Calculated properties

crystal & symmetry & system & method & remark & calculated band gap [eV] & lab value \\
\hline
MoPtGa & Cmmm, #65 & +2% strain along [100], no Poisson relaxation & PBEsol & - & 0.00 & - \\
CaYSe$_{2}$ & R$\bar{3}$m, #166 & - & MS0 & - & 0.00 & - \\
low quartz (SiO$_{2}$) & - & [0001], [11$\bar{2}$0] shear strain component = +3% & DD-r2SCANH & - & 10.25 & unstrained SiO2 (quartz, P3121): band gap = 9.0 eV (approximate) \\
Ga$_{2}$Al$_{2}$B$_{3}$As$_{7}$ & R3m, #160 & (0001) in-plane biaxial strain of -1.5% & PBEsol & doubtful: the gap is so narrow that the bands may be crossed or inverted & 0.14 & - \\
CoPt6Pd5 & Cmmm & - & PBEsol & - & 0.00 & - \\
C$_{10}$H$_{12}$N$_{2}$O$_{8}$Se$_{2}$ & P$\bar{1}$, #2 & - & MGGAC & - & 4.32 & - \\
bcc Cr & - & (001) in-plane biaxial strain of -1% & vdW-DF & - & 0.00 & unstrained Cr (bcc, Im-3m): band gap = 0 eV (a metal, no gap) \\
GeSnSTe & P4/mmm, #123 & at 4 GPa & r2SCAN & - & 0.00 & - \\
SrMgS2O8 & R-3 & - & HSE06 & - & 8.27 & - \\
CePtSi & I4$_{1}$md, #109 & at 3 GPa & PBEsol & - & 0.00 & CePtSi (I41md) at ambient pressure: band gap = 0 eV (a metal, no gap) \\
Ti$_{3}$VMo$_{4}$Pd$_{4}$ & Amm2, #38 & - & HSE06 & - & 0.00 & - \\
SrMn$_{2}$F$_{6}$ & P$\bar{3}$1m, #162 & - & LMBJ & - & 6.10 & - \\